- Cr3TiO6 (#146): r²SCAN net magnetic moment μ 0.40 μ_B/atom
- FeMnSb2O6 (#8): GGA-PBE net magnetic moment μ 0.84 μ_B/atom
- InTi3N4 (#221), on the lattice of Zr3InN4: DFT-LDA net magnetic moment μ 0.00 μ_B/atom
- CrTi3CN3 (#8), -3% uniaxial strain along [001]: r²SCAN net magnetic moment μ 0.21 μ_B/atom
- Cr3FeO7 (#148): PBE+U net magnetic moment μ 0.18 μ_B/atom
- CoW7 (#12), on the lattice of W7Mo: r²SCAN+rVV10 net magnetic moment μ 0.28 μ_B/atom
- L10 PtNi, spins ferromagnetic: RPBE net magnetic moment μ 0.58 μ_B/atom; vs experiment: Ni0.5Pt0.5 (alloy, Fm-3m): saturation moment per atom = 0.22 μB (average moment per atom)
- CoMnB2 (#31), +1% uniaxial strain along [100]: DFT-LDA net magnetic moment μ 0.44 μ_B/atom; vs experiment: unstrained Co0.5Mn0.5B (alloy, Pnma): saturation moment per atom = 0.4245 μB (VSM)
- Sn4Fe4YGe2 (#121): GGA-PBE net magnetic moment μ 0.00 μ_B/atom
- SnRuCa2O6 (#87): GGA-PBEsol net magnetic moment μ 0.20 μ_B/atom
- RuZrPb2O6 (#160), at 8 GPa: HSE net magnetic moment μ 0.20 μ_B/atom
- Fe2PtNi (P2/m): r²SCAN net magnetic moment μ 1.76 μ_B/atom
- V6Mg4O13 (#5): r²SCAN net magnetic moment μ 0.00 μ_B/atom
- NiPdCoRu (#47), +3% biaxial strain in the (001) plane: revPBE net magnetic moment μ 1.13 μ_B/atom
- NbFeCaBaO6 (#216), on the lattice of SrCaFeNbO6: AM05 net magnetic moment μ 0.46 μ_B/atom
- Mn2Rb6O7 (#14): r²SCAN net magnetic moment μ 0.00 μ_B/atom
- Mn2SeTe (P-6m2), +1.2% biaxial strain in the (0001) plane: GGA-PBEsol net magnetic moment μ 0.00 μ_B/atom
- CoCu5O4 (#41): PBE+U net magnetic moment μ 0.27 μ_B/atom
- VInTe4 (#11), spins ferromagnetic: PBE+D3(BJ) net magnetic moment μ 0.23 μ_B/atom
- PtVS4 (#10), at 0.5 GPa: PBE+D3(BJ) net magnetic moment μ 0.18 μ_B/atom
- NdPt5 (P6/mmm), +1% uniaxial strain along [0001]: revPBE net magnetic moment μ 0.52 μ_B/atom
- RuCu2 (Fm-3m): r²SCAN+rVV10 net magnetic moment μ 0.64 μ_B/atom
- tetragonal La2CoO4 (I4/mmm), +2% uniaxial strain along [100]: PW91 net magnetic moment μ 0.30 μ_B/atom
- Al8Fe4Th (#139): GGA-PBEsol net magnetic moment μ 0.39 μ_B/atom
- Ni2Co3Fe5 (#65): GGA-PBE net magnetic moment μ 2.01 μ_B/atom
- Fe2PtPd (P4/mmm), -3% biaxial strain in the (100) plane: optB86b-vdW net magnetic moment μ 1.61 μ_B/atom
- Co2Pt4Ge3 (#38): GGA-PBEsol net magnetic moment μ 0.17 μ_B/atom
- Co3Pt2Cu3 (P4mm), +5.4% shear strain between [001] and [110]: AM05 net magnetic moment μ 0.75 μ_B/atom
- Co6Rb2O7 (#58): PBE+U net magnetic moment μ 0.00 μ_B/atom
- GaFe3C (#221): PBE+D2 net magnetic moment μ 0.64 μ_B/atom
- Al2AgCo (#123), -2.4% biaxial strain in the (001) plane: GGA-PBE net magnetic moment μ 0.11 μ_B/atom
- ordered VW0.5Mo0.5Te4 (#156), -0.5% biaxial strain in the (0001) plane: rev-vdW-DF2 net magnetic moment μ 0.14 μ_B/atom